B2 TiRu by r²SCAN → energy of formation -0.8 eV per atom [experiment: formation enthalpy -154 kJ/mol (by calorimetry)]
Sc$_{2}$GeSe$_{4}$ (Fd$\bar{3}$m) by r²SCAN → energy of formation -1.4 eV per atom
HgIn$_{4}$As$_{4}$Te (R3m) by r²SCAN → energy of formation -0.3 eV per atom
InAuO$_{2}$ (P6$_{3}$/mmc) by SevenNet-0 (machine-learned potential) → energy of formation -1.0 eV per atom
AuInTe2 (I-42d) by PET-OMAD-S (machine-learned potential) → energy of formation -0.1 eV per atom
MgCd$_{2}$Se$_{2}$Te (Imm2) by r²SCAN → energy of formation -0.9 eV per atom
BaGa3Si (I4mm) by SCAN → energy of formation -0.4 eV per atom
Sn$_{3}$S$_{5}$Te (P31m) by LDA (remark: doubtful: it includes the strain energy of another functional's geometry) → energy of formation -0.4 eV per atom
K2AuH5 (I4mm) by PBEsol+SOC (remark: doubtful: it includes the strain energy of another functional's geometry) → energy of formation -0.2 eV per atom
Nb$_{4}$RuAlC$_{2}$ (P$\bar{6}$m2) by HSE06 → energy of formation -0.6 eV per atom
MoWSe$_{2}$Te$_{2}$ (P3m1) by optB86b-vdW (remark: doubtful: it includes the strain energy of another functional's geometry) → energy of formation -0.4 eV per atom
TiRu$_{2}$NiAl$_{2}$ (Cmmm) by RPA@r2SCAN → energy of formation -0.7 eV per atom